Simulation summary

crystal, symmetry, case, functional, remark, result, experimental value
Ca1 Co2 Mg9, P6/mmm, "+1.6% strain along [11̄00], no Poisson relaxation", CHGNet 0.3.0 (machine-learned potential), -, strain energy 0.846 meV per atom; uniaxial stress (tension positive) 0.704 GPa, -
C3 Ti1 Zr2, Immm, -, PBE+rVV10L, -, density of states within about 0.2 eV of the Fermi energy 0.154 states/eV per atom, -
B3 Ga1 P4, P4̄3m, -, DFT (PBE), -, CBM effective mass 0.25 mₑ, -
cuprite (Cu₂O), -, (001) plane strained biaxially by +2.4%, DFT (LDA), -, atomic volume 12.2 Å3/atom, unstrained Cu2O (Pn-3m): volume 12.96 Å³/atom (diffraction)
Re1 S2 Te2 W1, P6̄m2, -, DFT (LDA), -, atomic volume 19.8 Å3/atom, -
Cd6 Se5 Te1, R3, "+3% strain along [0001], no Poisson relaxation", DFT (PBEsol), -, hole effective mass mh* harmonically averaged over directions 0.134 mₑ; strain energy 5.870 meV per atom; uniaxial stress (tension positive) 2.338 GPa, -
O4 Ti1 Zr1, I4̄m2, -2.4% strain applied along the [110] axis, DFT (PBEsol), -, a-axis length 3.857 Å; c 10.22 Å; D_calc 4.439 g/cm3; nearest-neighbor distance averaged over all atoms 1.974 Å; minimum first-shell distance around Ti 1.965 Å; distance from Ti to its farthest first-shell neighbor 1.967 Å, "unstrained O4 Ti1 Zr1 (orthorhombic, Pbcn): density 5.15 g/cm³ (theoretical density from unit cell)"
La1 P4 Ru4 Y1, C2/m, -, MS2, doubtful: it includes the strain energy of another functional's geometry, E_f -0.96 eV/atom, -
Se1 Te3 W1 Zr1, P3m1, -, RPBE, -, density of states within about 0.2 eV of the Fermi energy 0.305 states/eV per atom, -
cubic BaSnO₃, -, at the lattice parameters of PbSnO₃, DFT (LDA), -, GH 118.2 GPa; isotropic Young's modulus in the Voigt–Reuss–Hill (VRH) scheme 298.3 GPa; C11 385.0 GPa; C12 121.0 GPa; C44 109.8 GPa, "unstrained BaSnO3 (Pm-3m): shear modulus 99.9 GPa (ceramic, 298 K, 95% dense), Young's modulus 244 GPa (powder, ultrasonic pulse-echo)"
Pb1 Se1, -, "freestanding sheet, uniaxial ΔL/L0 = +0.5% along the in-plane direction orthogonal to a shortest lattice vector", rVV10, doubtful, hole effective mass mh* harmonically averaged over directions 0.135 mₑ, -
Sn4S7Se, R3m, +1% uniaxial strain along [0001], PET-OMAD-S+D3(BJ) (machine-learned potential), -, atomic volume 22.2 Å3/atom, -
Mg1 S4 Se1 Zn4, R3m, (101̄0) plane strained biaxially by +1.5%, MACE-MPA-0 (machine-learned potential), -, atomic volume 21.9 Å3/atom, -
B2 Co1 Ni1, P2₁/m, -1.5% strain applied along the [100] axis, DFT (PBEsol), -, a-axis length 3.822 Å; lattice parameter b 2.976 Å; c 5.389 Å; D_calc 7.545 g/cm3; nearest-neighbor distance averaged over all atoms 1.926 Å; minimum first-shell distance around Co 2.062 Å, -
Ge2 Hf1 Ni1, Pmn2₁, -1.2% strain applied along the [001] axis, SevenNet-0 (machine-learned potential), -, atomic volume 16.2 Å3/atom, -
Fe2 Ni1 Pt1, I4/mmm, -, PET-OMat-S (machine-learned potential), -, atomic volume 11.8 Å3/atom, -
orthorhombic PdGe, -, -2.25% strain applied along the [001] axis, r2SCAN+rVV10, "doubtful: the k-mesh, or the interpolation on it, may be too coarse", density of states within about 0.2 eV of the Fermi energy 0.227 states/eV per atom, -
Co1 Ni3 Si4 Ti4, Pm, (001) plane strained biaxially by -1%, DFT (PBE), -, atomic volume 13.0 Å3/atom, -
ThRu2, Fd-3m, +2% biaxial strain in the (001) plane, DFT (r2SCAN), -, strain energy 0.826 meV per atom; mean in-plane stress σ∥ (positive = tensile) 0.675 GPa, -
Ga1 In3 Sb4, P4̄3m, -, DFT (LDA), -, a-axis length 6.362 Å; D_calc 5.811 g/cm3; nearest-neighbor distance averaged over all atoms 2.706 Å, -
Ge1 O3 Ti1, Pm3̄m, -, WC+SOC, doubtful, CBM effective mass 0.27 mₑ, -
TlAlF4, P4/mmm, "+3% uniaxial strain along [001], other dimensions held", DFT (PBEsol), -, strain energy 2.251 meV per atom; uniaxial stress (tension positive) 2.353 GPa, -
WTaGeSi3, P4mm, +6.75% shear strain between [100] and [001], DFT (PBEsol), -, D(EF) 0.227 states/eV per atom; strain energy 40.20 meV per atom; shear stress 13.31 GPa, -
O2 W1, P6₃/mmc, -, HSE06@PBE, -, computed band gap 1.84 eV, -
C1 O8 Si3, C2, -, DFT (PBEsol), -, atomic volume 11.8 Å3/atom, -
hexagonal WN, P6̄m2, -, DFT (PBE), -, wavenumber of the lowest-lying optical phonon at the Brillouin zone centre (negative if imaginary) 450.3 cm^-1, -
B2 O6 Sc1 Y1, R3̄, (0001) plane strained biaxially by +1%, DFT (LDA), -, CBM effective mass 1.39 mₑ, -
MgCd2Zn3O6, C222, +3% shear strain between [100] and [010], SevenNet-0 (machine-learned potential), -, strain energy 2.039 meV per atom; shear stress 1.577 GPa, -
AuCu3-type ScIn₃, Pm3̄m, -, vdW-DF-cx, -, bulk elastic modulus 62 GPa, -
Mg1 O4 Sn3, P4mm, at 3 GPa, DFT (PBE), -, computed Eg (direct) 1.127 eV, -
MoReS4, P-6m2, -, PBE+D3(BJ), -, E_f -0.70 eV/atom, -
WMo3C4, P63/mmc, +1.2% biaxial strain in the (0001) plane, DFT (r2SCAN), -, strain component in the direction normal to (0001) -0.647 %, -